DFT results

* YRhPdIn in F4̄3m: WC (remark: doubtful: it includes the strain energy of another functional's geometry) formation enthalpy -0.76 eV atom⁻¹
* ordered In₀.₂₅Ga₀.₇₅P in Pm, at p = 6 GPa: PBE0 calculated lowest direct band-gap energy E_dir 2.688 eV
* SnSe in P2₁/m: AFQMC cohesive energy (E_coh) 3.491 eV atom⁻¹ [observed: SnSe (Pnma): cohesive energy = 619 kJ/mol (heats of formation)]
* YTaN₂O in Ima2: DFT-r2SCAN static dielectric constant 129.4
* AgH₂N in P4̄2₁m: HSE06+D3(BJ) calculated lowest direct band-gap energy E_dir 1.423 eV, directionally averaged hole effective mass (harmonic mean) 1.915 m_e
* V₂MoS₅Te in P3m1: HSE06+D3(BJ) net magnetization 0.23 μ_B/atom
* MgBeSi₂P₄ in I4̄: DFT-r2SCAN (remark: without LO-TO splitting) maximum zone-center phonon frequency (no LO-TO splitting) 519 cm⁻¹
* ordered AuGaTe₀.₅Se₁.₅ in C2: vdW-DF3-opt2 atomic volume 25.7 Å^3/atom
* Mg₃BN₃ in P6₃/mmc, (0001) plane strained biaxially by +1.5%: DFT-HSE06 calculated bandgap energy 2.41 eV
* Cs₄TlICl₄ in I4/m: DFT-r2SCAN atomic volume 43.6 Å^3/atom
* Sr₂LuPO₆ in Fm3̄m, C2/m symmetry prior to optimization: TPSS structural energy difference relative to the Fm3̄m form 0.00 meV atom⁻¹
* B₂Al₂P₃As in P3m1: DFT-r2SCAN electron effective mass 0.28 m_e
* La2InCuSi2 in P-6m2: MACE-MPA-0 (machine-learned potential) (remark: without LO-TO splitting) maximum zone-center phonon frequency (no LO-TO splitting) 354 cm⁻¹
* Mn₂Al in I4/mcm: DFT-r2SCAN (remark: not the ground state; doubtful) formation enthalpy 0.49 eV atom⁻¹
* ScAgSe₂ in C2/m: r2SCANh calculated bandgap energy 1.54 eV
* Ga₂NP in R3m, (0001) plane strained biaxially by -1.5%: DFT-r2SCAN atomic volume 15.2 Å^3/atom
* ordered Ba₀.₈Sr₀.₂Te in R3̄m, uniaxial strain ∥ [0001]: +3.6%: MS-PBEl atomic volume 44.3 Å^3/atom
* kesterite Ag₂ZnSnTe₄, (001) plane strained biaxially by +1.5%: DFT-HSE06 calculated bandgap energy 0.86 eV
* Ca₂NiPtN in P4/mmm: PET-OMat-S (machine-learned potential) (remark: without LO-TO splitting) maximum zone-center phonon frequency (no LO-TO splitting) 869 cm⁻¹
* InSnSb in F4̄3m: MS2 atomic volume 31.0 Å^3/atom
* GeO₂ in I4/m: DFT-r2SCAN lowest zone-centre optic mode frequency (negative when imaginary) 142.3 cm⁻¹, orientation-averaged phonon thermal conductivity at 300 K 27.07 W/(m·K), basal-plane (⊥ c) lattice thermal conductivity at T = 300 K 18.73 W/(m·K), lattice thermal conductivity κL along c at 300 K 43.75 W/(m·K), mean κ_lat of the monoisotopic crystal at T = 300 K 27.92 W/(m·K) [observed: GeO2 (P42/mnm): thermal conductivity = 52.9 W/(m K) (film, 1100 nm, along c, 300 K, time-domain thermoreflectance)]
* LiAgGa₂Se₄ in I4̄: DFT-r2SCAN static dielectric constant 9.1
* TiRh2Li in P4/mmm: DFT-r2SCAN basal-plane ρe-ph at 300 K 6.508 μΩ-cm, phonon-limited resistivity along the c axis at 300 K 6.102 μΩ-cm, λep 0.182, 300 K electron mean free path 18.09 nm
* K4Pd2SO5 in Cm: DFT-HSE06 calculated bandgap energy 2.06 eV
* Al2BPAs2 in P3m1: DFT-PBEsol (remark: without LO-TO splitting) maximum zone-center phonon frequency (no LO-TO splitting) 645 cm⁻¹
* SrHgIn₂Ge in I4mm: DFT-r2SCAN atomic volume 26.6 Å^3/atom
* ordered Ga₀.₂₅Al₀.₅In₀.₂₅As₀.₅P₀.₂₅Sb₀.₂₅ in Pm: DFT-r2SCAN electron effective mass 0.08 m_e
* BaZrN2 in I-42d: DFT-r2SCAN atomic volume 19.4 Å^3/atom
* MoCo in Pmma: r2SCAN+rVV10 DOS near EF (about ±0.2 eV) 0.862 states/eV per atom, mean carrier speed at the Fermi energy 4.049 10⁵ m/s
* CaLaIr in I4mm, fixed CaLaNi cell: DFT-PBEsol (remark: doubtful: two programs disagree under PBEsol) free-carrier plasma energy in the c direction 1.288 eV, ρλ product along [001] 76.70 10⁻¹⁶ Ω m²
* Sc₂AuAl₃ in Pmm2: MACE-MPA-0 (machine-learned potential) K0 88 GPa
* MgRh₆Si₄ in P6̄m2: DFT-PBEsol K0 216 GPa